Li₂AgSiO₄ [P4₂/m, No. 84] | r²SCAN | max. atomic moment: 0.43 Bohr magnetons | saturation magnetisation μ_0M_s: 0.00 T | E(lowest non-FM order) − E(FM): -4 meV per magnetic atom
ErCoGe [P6₃mc, No. 186] | r²SCAN (remark: 4f moments left out) | max. atomic moment: 1.59 Bohr magnetons | saturation magnetisation μ_0M_s: 0.00 T | unsigned degree of spin polarisation at EF: 0.00 % | E(lowest non-FM order) − E(FM): -50 meV per magnetic atom
Sr₃PbS [Cmcm, No. 63] | r²SCAN (remark: the magnetic order is undecided) | max. atomic moment: 0.04 Bohr magnetons | saturation magnetisation μ_0M_s: 0.03 T | unsigned degree of spin polarisation at EF: 69 %
CuAl₂O₄ [I4₁/amd, No. 141] | r2SCAN+U | max. atomic moment: 0.75 Bohr magnetons | saturation magnetisation μ_0M_s: 0.00 T | E(lowest non-FM order) − E(FM): -3.9 meV per magnetic atom
MnMo₂O₄ [Fd3̄m, No. 227] | r2SCAN+U (remark: the magnetic order is undecided) | max. atomic moment: 4.08 Bohr magnetons | saturation magnetisation μ_0M_s: 0.00 T | E(lowest non-FM order) − E(FM): -138 meV per magnetic atom
K₂LiCrH₆ [P3̄m1, No. 164] | r²SCAN | max. atomic moment: 2.13 Bohr magnetons | saturation magnetisation μ_0M_s: 0.00 T | E(lowest non-FM order) − E(FM): -2 meV per magnetic atom
half-Heusler MnIrSb | r²SCAN (remark: the magnetic order is undecided) | max. atomic moment: 3.81 Bohr magnetons | saturation magnetisation μ_0M_s: 0.70 T | unsigned degree of spin polarisation at EF: 17 % | E(lowest non-FM order) − E(FM): 0.3 meV per magnetic atom [lab value: saturation moment per atom 1.27 μB (C1_b half-Heusler)]
WFeBi₂ [P3̄m1, No. 164] | r2SCAN+rVV10 (remark: the magnetic order is undecided) | max. atomic moment: 2.92 Bohr magnetons | saturation magnetisation μ_0M_s: 0.28 T | unsigned degree of spin polarisation at EF: 1 %
Nb₁₂CrMn₃ [Fm3̄, No. 202] | r²SCAN | max. atomic moment: 3.41 Bohr magnetons | saturation magnetisation μ_0M_s: 0.31 T | unsigned degree of spin polarisation at EF: 13 % | E(lowest non-FM order) − E(FM): 63 meV per magnetic atom
Co₂PtS₃ [P4₂/mmc, No. 131] | r2SCAN+rVV10 | max. atomic moment: 2.08 Bohr magnetons | saturation magnetisation μ_0M_s: 0.00 T | E(lowest non-FM order) − E(FM): -169 meV per magnetic atom
Pt₃C [P3̄, No. 147] | r²SCAN (remark: the magnetic order is undecided) | max. atomic moment: 0.34 Bohr magnetons | saturation magnetisation μ_0M_s: 0.14 T | unsigned degree of spin polarisation at EF: 14 % | E(lowest non-FM order) − E(FM): 0.0 meV per magnetic atom
V₃(PO₄)₂ [C2/m, No. 12] | r²SCAN | max. atomic moment: 2.14 Bohr magnetons | saturation magnetisation μ_0M_s: 0.00 T | E(lowest non-FM order) − E(FM): -325 meV per magnetic atom
NbPt₃Si [Cmcm, No. 63] | r²SCAN | max. atomic moment: 0.31 Bohr magnetons | saturation magnetisation μ_0M_s: 0.00 T | unsigned degree of spin polarisation at EF: 0.00 % | E(lowest non-FM order) − E(FM): -6 meV per magnetic atom
Ti4RuGe [C2/m] | r²SCAN (remark: the magnetic order is undecided) | max. atomic moment: 1.09 Bohr magnetons | saturation magnetisation μ_0M_s: 0.06 T | unsigned degree of spin polarisation at EF: 1 % | E(lowest non-FM order) − E(FM): -10 meV per magnetic atom
MgMnGe [P4/nmm] | r²SCAN | max. atomic moment: 3.58 Bohr magnetons | saturation magnetisation μ_0M_s: 0.00 T | unsigned degree of spin polarisation at EF: 0.00 % | E(lowest non-FM order) − E(FM): -145 meV per magnetic atom [lab value: ordered moment 2.9 μB (powder, for Mn, 2 K, neutron diffraction)]
NbV₂O₆ [C2/m, No. 12] | r2SCAN+U (remark: the magnetic order is undecided) | max. atomic moment: 1.30 Bohr magnetons | saturation magnetisation μ_0M_s: 0.32 T | unsigned degree of spin polarisation at EF: 100 % | E(lowest non-FM order) − E(FM): 0.0 meV per magnetic atom
BeMnAlBO₆ [C2, No. 5] | HSE06 | max. atomic moment: 2.61 Bohr magnetons | saturation magnetisation μ_0M_s: 0.00 T | E(lowest non-FM order) − E(FM): -5 meV per magnetic atom
CaPd₂O₂(SeO₄) [P1̄, No. 2] | r²SCAN (remark: the magnetic order is undecided) | max. atomic moment: 0.61 Bohr magnetons | saturation magnetisation μ_0M_s: 0.03 T | unsigned degree of spin polarisation at EF: 12 % | E(lowest non-FM order) − E(FM): -7 meV per magnetic atom
Eu₂Y₂Se₅ [I4/mmm, No. 139] | r²SCAN (remark: the magnetic order is undecided) | max. atomic moment: 6.81 Bohr magnetons | saturation magnetisation μ_0M_s: 0.64 T | unsigned degree of spin polarisation at EF: 90 % | E(lowest non-FM order) − E(FM): 0.0 meV per magnetic atom
Li4Mn8Fe3AlO16 [Pmmm] | r2SCAN+U (remark: the magnetic order is undecided) | max. atomic moment: 4.03 Bohr magnetons | saturation magnetisation μ_0M_s: 0.11 T | unsigned degree of spin polarisation at EF: 1 % | E(lowest non-FM order) − E(FM): -46 meV per magnetic atom
BaCo₄N₂ [Immm, No. 71] | r²SCAN | max. atomic moment: 1.54 Bohr magnetons | saturation magnetisation μ_0M_s: 0.00 T | unsigned degree of spin polarisation at EF: 0.00 % | E(lowest non-FM order) − E(FM): -194 meV per magnetic atom
MnCo₂CuInSi [R3m, No. 160] | r²SCAN (remark: the magnetic order is undecided) | max. atomic moment: 3.42 Bohr magnetons | saturation magnetisation μ_0M_s: 0.00 T | unsigned degree of spin polarisation at EF: 0.00 % | E(lowest non-FM order) − E(FM): -4 meV per magnetic atom
BaLaO₂ [P3̄m1, No. 164] | r²SCAN | max. atomic moment: 0.30 Bohr magnetons | saturation magnetisation μ_0M_s: 0.00 T | unsigned degree of spin polarisation at EF: 4 %
VWFe₆ [P6̄m2, No. 187] | r²SCAN | max. atomic moment: 2.49 Bohr magnetons | saturation magnetisation μ_0M_s: 1.28 T | unsigned degree of spin polarisation at EF: 53 %